DFT results

AuGaGeTe3Se (P1) by GGA-PBE => crystallographic density D$_x$ 6.230 g cm⁻³, average distance from each atom to its closest neighbor 2.579 Å, lattice parameter a 6.025 Å, b 6.085 Å, unit-cell edge length c 7.152 Å, mean bond length at the Se site for 3-fold coordination 2.545 Å
ordered Sn$_{0.5}$Ge$_{0.5}$O$_2$(001) surface (#88), slab thickness = 8.2 Å by HSE06@PBE => calculated min. direct gap 2.674 eV
chalcopyrite CdGeP2 (I-42d), (110) surface, 10.1 Å film by GGA-PBE => E$_{vac}$ − E$_{VBM}$ 5.36 eV
Li$_3$InGa(11-20) surface (#160), slab thickness = 4.6 Å by RPBE => specific surface energy 0.58 J/m2
wurtzite gallium antimonide(10-10) surface (#186), slab thickness = 11.2 Å by DFT-LDA => E$_{vac}$ − E$_{CBM}$ 4.24 eV [experimental value: GaSb (cubic, F-43m): electron affinity 4.06 eV (300 K)]
Hf4CrN5 (I4/m), P substituting for N (next to 2 Cr and 4 Hf), 1 in 15 by GGA-PBEsol => lattice parameter a 7.107 Å, unit-cell edge length c 4.472 Å, average distance from the impurity site to the 6 nearest atoms 2.402 Å, change in average atomic volume 3.799 %
ordered W$_{0.5}$Mo$_{0.5}$Se$_{1.5}$Te$_{0.5}$ (#31), nanosheet, 1-layer by PBE+D3(BJ) => energy of cleavage 0.58 J/m2
Ge2Si2C (R3m), Ga substituting for Si (site 1 of 4), 25% Ga by PBE+D3 => density of states within about 0.4 eV of the Fermi energy 0.202 states/eV per atom
K$_2$Au$_3$(100) surface (#71), slab thickness = 4.8 Å by r2SCAN meta-GGA (remark: doubtful: it includes the strain energy of another functional's geometry) => specific surface energy 0.42 J/m2
Sb4SSe3Te2 (Cm) by HSE06@PBE => calculated bandgap 0.70 eV
In4P3As (Cm), (010) surface, 6.3 Å film by PET-MAD-S 1.6 (machine-learned potential) => specific surface energy 0.66 J/m2
InGaSeTe (R3m), sheet, 1 layer by PET-OMAD-S+D3(BJ) (machine-learned potential) => energy of cleavage 0.50 J/m2
MgZn$_2$O$_3$ (#157), neutral vacant oxygen site (Va$_{\mathrm{O}}$) (next to 4 Zn), 36-atom host supercell by revPBE => calculated maximum bandgap in the neighbourhood of the Fermi energy 2.196 eV, calculated energy of the lowest unoccupied state relative to the highest occupied state 2.196 eV [experimental value: MgZn2O3 (alloy, P63mc): band gap 3.99 eV (film, optical transmission)]
Ba$_3$ZnP$_2$S(110) surface (#123), slab thickness = 9.9 Å by GGA-PBEsol => E$_{vac}$ − E$_{CBM}$ 2.17 eV
ordered HfTe$_{0.5}$Se$_{0.5}$S, nanosheet by GGA-PBE (remark: doubtful: it includes the strain energy of another functional's geometry) => formation energy -1.32 eV/atom
dolomite CaMgC$_2$O$_6$ (#148), neutral vacant carbon site (Va$_{\mathrm{C}}$), 40-atom host supercell by DFT-LDA => total magnetization of the cell 2 Bohr magnetons, highest spin magnetic moment among all atomic sites 0.622 Bohr magnetons
FeCoNi(010) surface (#44), slab thickness = 8.7 Å by DFT-LDA => spin polarization P close to the Fermi level -48.84 %, highest spin magnetic moment among all atomic sites 2.667 Bohr magnetons
W$_3$Re (#71) by GGA-PBEsol => formation energy 0.05 eV/atom
Cd$_3$Hg$_3$Se$_2$Te$_4$ (#1), gold dopant on a mercury site (Au$_{\mathrm{Hg}}$) (site 1 of 3), 1/6 substitution by r2SCAN meta-GGA => calculated energy of the lowest unoccupied state relative to the highest occupied state 0.000 eV
InGa$_2$N$_3$ (#119), neutral vacant gallium site (Va$_{\mathrm{Ga}}$), 30-atom host supercell by LAK => total magnetization of the cell 3 Bohr magnetons, highest spin magnetic moment among all atomic sites 0.561 Bohr magnetons
ordered Hf$_{0.25}$Ti$_{0.75}$Si (#47) by GGA-PBE => volume per atom 15.5 A^3/atom
ordered Hf$_{0.5}$Zr$_{0.5}$NI (#160), nanosheet, 2L by HSEsol => calculated min. direct gap 2.788 eV
alpha-cristobalite silica(001) surface, slab thickness = 10.3 Å by GGA-PBE => E$_{vac}$ − E$_{CBM}$ 4.01 eV [experimental value: SiO2 (amorphous): electron affinity 0.9 eV (298 K)]
ordered YSc$_{1.5}$Al$_{0.5}$N$_3$ (#12) by GGA-PBE => bulk modulus B$_0$ 183 GPa